Computed values

- AlCu₂InO₄ [P3̄m1, No. 164], (101̄0) facet, 10.6 Å film: r2SCAN+rVV10 conduction band minimum below the vacuum level 4.27 eV
- O₅Ta₂ [Cmmm, No. 65], (110) facet, 7.4 Å film: PBE conduction band minimum below the vacuum level 3.91 eV [observed: O5Ta2 (phase not stated): electron affinity = 3.3 eV]
- Br₆CrTi, 2D sheet: PBEsol conduction band minimum below the vacuum level 4.91 eV
- BaBiClO₂ [Cmcm, No. 63], (100) facet, 5.8 Å film: r2SCAN+D3(BJ) conduction band minimum below the vacuum level 3.33 eV
- beta-InSe, 2D sheet, 3 layers: PBEsol+D3 conduction band minimum below the vacuum level 4.61 eV [observed: InSe (layered, R3m): electron affinity = 4.45 eV (few layers)]
- AgBa₂Sb [Fm3̄m, No. 225], (110) facet, 14.8 Å film: PBE conduction band minimum below the vacuum level 2.68 eV
- SnZnTe2 [R3m], sheet, 1 layer: PBE0@PBE (remark: doubtful) conduction band minimum below the vacuum level 3.26 eV
- CoMgO₂ [Pmn2₁, No. 31], (100) facet, 4.9 Å film: r²SCAN (remark: not the ground state) conduction band minimum below the vacuum level 3.25 eV
- Pb₄S₂SnTe₃ [R3̄m, No. 166], (112̄0) facet, 8.8 Å film: HSE03 conduction band minimum below the vacuum level 3.53 eV
- α-Cl₂Mg, 2D sheet, 2 layers: HSE06@PBE conduction band minimum below the vacuum level 1.90 eV
- AsIn₃Sb₂ [Imm2, No. 44], (010) facet, 20.7 Å film: PBE0+D3(BJ) conduction band minimum below the vacuum level 4.10 eV
- AlN [P-6m2], sheet, 1 layer: HSE06@PBE conduction band minimum below the vacuum level 2.18 eV [observed: AlN (wurtzite, P63mc): electron affinity = 1.9 eV (298 K)]
- S₄SnZr [P2/m, No. 10], 2D sheet, 2 layers: PBE+D3(BJ) conduction band minimum below the vacuum level 6.33 eV
- Al₆C₃S₂Se, slab cut parallel to the (101̄0) plane, about 10 Å thick ({11-20} on the underlying hexagonal axes), with In for the outermost Al: PBE conduction band minimum below the vacuum level 3.53 eV
- HgP4 [P21/c], (010) surface, 13.0 Å film: r²SCAN conduction band minimum below the vacuum level 4.40 eV
- ordered Hf₀.₅Ti₀.₅O₂ [P2₁, No. 4], (100) facet, 4.9 Å film: PBE conduction band minimum below the vacuum level 4.65 eV
- Si2GeSn [P3m1], (11-20) surface, 6.1 Å film, hydrogen-capped: PBEsol conduction band minimum below the vacuum level 3.09 eV
- NaLi2Sc3N3Cl3 [Cm], (010) surface, 5.0 Å film: r²SCAN conduction band minimum below the vacuum level 2.50 eV
- LaLuO₃ [P2₁/m, No. 11], (100) facet, 11.9 Å film: r²SCAN conduction band minimum below the vacuum level 1.69 eV
- α-Ga₂O₃, (0001) facet, 9.1 Å film: PBEsol+D3(BJ) conduction band minimum below the vacuum level 4.49 eV [observed: Ga2O3 (C2/m): electron affinity = 4 eV (approximate)]
- Na₆O₅Pb [I4mm, No. 107], (100) facet, 11.7 Å film: PBEsol+D3(BJ) conduction band minimum below the vacuum level 3.48 eV
- AgP₂ [P2₁/c, No. 14], (001) facet, 7.2 Å film: r2SCAN+D4 conduction band minimum below the vacuum level 5.04 eV
- zincblende AlSb, (110) facet, 13.1 Å film: RPBE+D3 conduction band minimum below the vacuum level 4.10 eV [observed: electron affinity = 3.6 eV (single crystal, (110) face, 300 K)]
- 3R-MoS2 [R3m], sheet, 3 layers: LDA (remark: doubtful) conduction band minimum below the vacuum level 4.26 eV [observed: MoS2 (P63/mmc): electron affinity = 4 eV]
- Ga3PAsSb [P3m1], (11-20) surface, 4.1 Å film: PBEsol conduction band minimum below the vacuum level 3.75 eV
- RbPb2AsBr2 [P-6m2], (11-20) surface, 4.3 Å film: HSEsol conduction band minimum below the vacuum level 2.92 eV
- Hg3SeTe2 [P3m1], (11-20) surface, 9.0 Å film: PW91 conduction band minimum below the vacuum level 4.43 eV
- zircon-type LuVO4 [I41/amd], (110) surface, 7.5 Å film: HSE06 conduction band minimum below the vacuum level 4.42 eV
- InSb, slab cut parallel to the (110) plane, about 9 Å thick: PBEsol+D3(BJ) conduction band minimum below the vacuum level 3.86 eV
- HfS₂ [I4̄2d, No. 122], (110) facet, 7.8 Å film: PBEsol (remark: doubtful: the cells may differ in a second way, such as a distortion that only some of them made, so their differences needn't come from the stated change) conduction band minimum below the vacuum level 4.87 eV
- rhombohedral In₂O₃, (0001) facet, 4.9 Å film: HSE06@PBE conduction band minimum below the vacuum level 4.08 eV [observed: In2O3 (Ia-3): electron affinity = 4.5 eV]
- ordered HgS₀.₅Se₀.₅ [P3m1, No. 156], (112̄0) facet, 6.4 Å film: PBEsol conduction band minimum below the vacuum level 4.47 eV